First-principles data

Mn2GeSe4 in Cmmm was studied in HISS (remark: not the ground state), where its largest local spin magnetic moment μ_spin equals 4.598 μB.
Sc3Zn2Sn in P4/mmm was studied in r²SCAN+SOC, where its electronic density of states near the Fermi level (within about 0.2 eV) equals 0.605 states/eV per atom.
YNiCuZn in R3m was studied in DFT (LDA), where its ΔHf equals -0.33 eV per atom.
Within rVV10, TaNb2S2Se4 in P3m1 is found to have an electronic density of states near the Fermi level (within about 0.2 eV) of 0.649 states/eV per atom.
Nb5Ga in P2/m was studied in DFT (r2SCAN), where its electronic density of states near the Fermi level (within about 0.4 eV) equals 0.861 states/eV per atom and its ω_max(Γ) of the simulation cell equals 240.1 cm-1.
SnGeSiO6 in P312 was studied in hybrid DFT (HSE06), where its volume equals 9.5 Å^3/atom.
Within hybrid DFT (HSE06), Zr6FeIn2 in P-62m is found to have an electronic density of states near the Fermi level (within about 0.2 eV) of 0.921 states/eV per atom.
Cs2KNa3F6 in C2 was studied in DFT (PBEsol), where its static relative permittivity equals 8.7.
Within vdW-DF3-opt2, Pd2AgZn in P4/mmm is found to have a volume of 15.0 Å^3/atom.
Experimentally, unstrained GaTe (monoclinic, C2/m) has a band gap of 1.7 eV. rock-salt GaTe ((001) in-plane biaxial strain of +2.25%, no out-of-plane cell relaxation) was studied in optPBE-vdW, where its calculated Eg equals 0.00 eV.
Within hybrid DFT (HSE06), VPt2Al in Fm-3m is found to have an electronic density of states near the Fermi level (within about 0.2 eV) of 0.421 states/eV per atom, an electron spin polarization in an energy window around EF of 15.52 % and a largest local spin magnetic moment μ_spin of 2.097 μB.
Within DFT (LDA), WMoTaC3 in P-6 (at the lattice parameters of WMoCrC3) is found to have an electronic density of states near the Fermi level (within about 0.2 eV) of 0.334 states/eV per atom.
Ta4GeSi7 in Pmm2 was studied in BEEF-vdW, where its electronic density of states near the Fermi level (within about 0.4 eV) equals 0.289 states/eV per atom.
Sn3S3Se2Te in P3m1 was studied in optPBE-vdW, where its volume equals 26.9 Å^3/atom.
MgAuSn in F-43m (at the lattice parameters of MgCuSn) was studied in DFT (r2SCAN), where its resistivity ρ at 300 K equals 5.1 μΩ·cm.
Within optB88-vdW+U, ScMn2Si2 in I4/mmm (at the lattice parameters of ErMn2Si2) is found to have a calculated Eg of 0.00 eV.
MgZr3 in I4/mmm ((001) in-plane biaxial strain of -0.75%) was studied in EAM (force field), where its softest optical mode frequency at q = 0 (negative if unstable) equals 131.1 cm-1.
In the lab, unstrained ZnS (F-43m) shows a highest zone-centre phonon of 277 cm⁻¹ (Raman scattering at room temperature). Within r²SCAN+D3(BJ)-ATM, zinc-blende ZnS (+2.25% shear deformation between [110] and [001]) (remark: without LO-TO splitting) is found to have a highest Γ-point phonon frequency of 281 cm-1.
Within DFT (r2SCAN), Ti5Cu in P4/mmm is found to have a ΔHf of -0.02 eV per atom.
A15 Nb3Sn in Pm-3n (+1.6% uniaxial strain along [001], other dimensions held) was studied in DFT (r2SCAN), where its electronic density of states near the Fermi level (within about 0.2 eV) equals 1.281 states/eV per atom, its energy difference ΔE with respect to the unstrained lattice equals 1.640 meV per atom and its applied uniaxial stress (σ > 0 for tension) equals 2.899 GPa.
Within DFT (PBEsol), Li2AgPSe4 in I-42m is found to have an elastic Debye temperature θD of 177.2 K.
Within r²SCAN+rVV10, I2Br in C2 (+3% uniaxial strain along [010]) is found to have a calculated Eg of 1.34 eV.
Within DFT (PBEsol), SrInB2O6 in R-3 is found to have a ΔHf of -2.25 eV per atom.
Experiment gives Co2FeGa (Fm-3m) a volume of 11.80 Å³/atom (diffraction). Within TM, Co2FeGa in P4/mmm is found to have a volume of 11.3 Å^3/atom.